Calculated properties

copper zinc chloride (Cu2ZnCl4) (space group P-42m), keeping the Cu2ZnBr4 lattice; PET-OMat-S (machine-learned potential) (remark: without LO-TO splitting); maximum zone-center phonon frequency (no LO-TO splitting) 230 cm^-1
In4N2PAs (space group Pm); GGA-PBEsol; density of states within about 0.2 eV of the Fermi energy 0.161 states/eV per atom
OsSi4P4 (space group P1); HISS; theoretical VBM–CBM gap 2.44 eV
Ti2Pt2Cu2InAl (space group P-4m2); PET-OMat-S (machine-learned potential) (remark: without LO-TO splitting); maximum zone-center phonon frequency (no LO-TO splitting) 298 cm^-1
Ta2Ru3 intermetallic (space group Fmmm); GGA-PBEsol; cell volume per atom 15.4 Å3/atom
TiMo5 intermetallic (space group P-1); r²SCAN+SOC; density of states within about 0.4 eV of the Fermi energy 0.562 states/eV per atom
γ-tellurium dioxide; r2SCAN meta-GGA (remark: doubtful: two programs disagree under PBEsol); a-axis lattice constant 4.434 Å; vs experimental value: a = 4.351, b = 4.898, c = 8.576 Å (diffraction, on the paper's own axes)
titanium nickel germanide (TiNiGe) (space group P-6m2); GGA-PBEsol; density of states within about 0.2 eV of the Fermi energy 0.688 states/eV per atom; Fermi velocity averaged over the Fermi surface 2.926 10⁵ m/s; isotropic shear modulus μ (Hill approximation) 84.84 GPa; modulus of elasticity (Hill average) 218.2 GPa; single-crystal elastic constant C11 324.9 GPa; single-crystal elastic constant C12 144.8 GPa
Cs2MoOBr5 (space group I4mm), +3% biaxial strain parallel to (001), zero out-of-plane strain; GGA-PBEsol; maximum spin magnetic moment on a single atom 0.438 Bohr magnetons; E_strain 3.682 meV atom⁻¹; direction-averaged in-plane stress σip (positive for tension) 0.541 GPa
Ge9Si5 (space group R3m); DFT-LDA (remark: doubtful: it includes the strain energy of another functional's geometry); enthalpy of formation 0.02 eV atom⁻¹
Ge3C (space group P3m1); GGA-PBEsol; lowest optical-branch frequency at the BZ center (negative for an imaginary mode) -371.2 cm^-1
ZrInZn2 intermetallic (space group P4/mmm); GGA-PBEsol; resistivity–mean free path product in the basal plane 18.07 10⁻¹⁶ Ω m²; bulk resistivity × MFP, c direction 13.74 10⁻¹⁶ Ω m²; isotropic Poisson ratio (VRH) 0.243; polycrystalline longitudinal elastic wave velocity vl 4.916 km/s; S-wave velocity of the polycrystalline material 2.865 km/s; Debye temperature from elastic constants 363.2 K